First-principles data

PBEsol gives AlInO<sub>3</sub> (P6<sub>3</sub>/mmc) (-1% uniaxial strain along [0001]) a mean transverse normal strain of 0.317 %.
PBEsol predicts that GeSi<sub>2</sub> (P3m1) (+2% uniaxial strain along [0001]) has a unit-cell parameter a of 3.880 Å, a lattice parameter c of 9.718 Å, a ρ of 3.377 g/cm3, a mean nearest-neighbour distance of 2.385 Å, a shortest center-to-vertex distance in the Ge coordination polyhedron of 2.393 Å and a distance from Ge to its farthest first-shell neighbor of 2.433 Å.
PET-OMat-S (machine-learned potential) gives CoNi3Ge2Si2 (Pm) an incompressibility of 157 GPa.
HSE06+D3(BJ) predicts that O<sub>4</sub>TiZr (Pmn2<sub>1</sub>) has a calculated direct gap E<sub>g</sub>,dir of 5.065 eV. When O4TiZr (alloy, Pbcn) is measured, the band gap is 3.65 eV (diffuse reflectance at room temperature).
PBEsol gives Al<sub>2</sub>GeO<sub>6</sub>Zn (I4/m) an E<sub>f</sub> of -1.64 eV per atom.
PBEsol gives Co<sub>2</sub>IrTi (P4/mmm) an average volume per atom of 12.1 Å³ per atom.
PBE predicts that TiVCSn (P3m1) has a DOS within ~0.2 eV of E<sub>F</sub> of 0.882 states/eV per atom and an average band velocity magnitude at E<sub>F</sub> of 1.858 10⁵ m/s.
PBE+D2 predicts that MoN (I4/mmm) (remark: doubtful: it includes the strain energy of another functional's geometry) has an E<sub>f</sub> of -0.28 eV per atom. When MoN (phase not stated) is measured, the formation enthalpy is -0.369 eV/atom.
PBEsol predicts that Hf3SnO8 (P4/mmm) has an average volume per atom of 10.7 Å³ per atom.
PET-OMAD-S (machine-learned potential) gives K<sub>4</sub>O<sub>4</sub>Pb (P-1) (at 1 GPa) an average volume per atom of 20.1 Å³ per atom. Experimentally, K4O4Pb (P-1) at ambient pressure has a volume of 20.79 Å³/atom (diffraction).
PBE gives GeMgN<sub>2</sub> (R3m) an E<sub>f</sub> of -0.33 eV per atom.
PET-OMat-S (machine-learned potential) gives AuRbSe (Cmcm) (remark: doubtful: it relaxed to a cell whose proportions differ from the given one's by over 8%) an average volume per atom of 35.8 Å³ per atom. As measured, it has a volume of 31.76 Å³/atom (diffraction).
PBE+D3(BJ) predicts that Pt<sub>3</sub>Se<sub>4</sub>Te<sub>2</sub> (P-3m1) (+1.5% biaxial strain in the (0001) plane) has a relative change in the (0001) interplanar spacing of -1.929 %.
PBEsol predicts that hexagonal Pd<sub>2</sub>Si (at 5 GPa) has a ΔV/V<sub>0</sub> of -2.322 %.
HSE06@PBE predicts that MgO<sub>2</sub> (R-3m) has a calculated direct gap E<sub>g</sub>,dir of 4.713 eV. Experiment gives MgO2 (Pa-3) an optical gap of 4.41 eV (nanostructure, UV-Vis absorption).
PET-OMat-S (machine-learned potential) gives AlFePtRh (Pmmm) (+3% uniaxial strain along [010], other dimensions held) an elastic strain energy of 10.57 meV atom⁻¹ and a uniaxial stress (+ tensile, − compressive) of 7.936 GPa.
SevenNet-l3i5 (machine-learned potential) gives Pt5NiGe2Si2 (Cm) an average volume per atom of 15.4 Å³ per atom.
HSE06 predicts that AlO<sub>3</sub>Sc (R3c) has a calculated energy gap of 6.81 eV.
PBE predicts that Ta2Nb2CuAgAl10 (I4/mmm) (+3% biaxial strain in the (001) plane, other dimensions held) has an elastic strain energy of 25.66 meV atom⁻¹ and an average of the two in-plane principal stresses (tension taken as positive) of 8.051 GPa.
PBEsol predicts that MgMnTe2 (P3m1) (remark: not the ground state) has an E<sub>f</sub> of -0.33 eV per atom.
r2SCAN gives BaMgOS (Cmcm) a harmonic mean of the directional hole effective masses of 0.842 m_0.
GLLB-SC gives As<sub>3</sub>B<sub>4</sub>Sb (Cm) (-3% biaxial strain in the (001) plane, other dimensions held) a calculated direct gap E<sub>g</sub>,dir of 1.575 eV.
r2SCAN+D3(BJ)-ATM gives MgO<sub>2</sub>Zn (P-3m1) (+2.4% uniaxial strain along [11-20], other dimensions held) a calculated direct gap E<sub>g</sub>,dir of 2.526 eV. When MgO2Zn (alloy, P63mc) is measured, the band gap is 4.5 eV (film).
MACE-MPA-0 (machine-learned potential) predicts that C<sub>3</sub>Hf<sub>2</sub>W (I4/mmm) (remark: without LO-TO splitting) has an ω<sub>max</sub>(Γ) of 678 1/cm.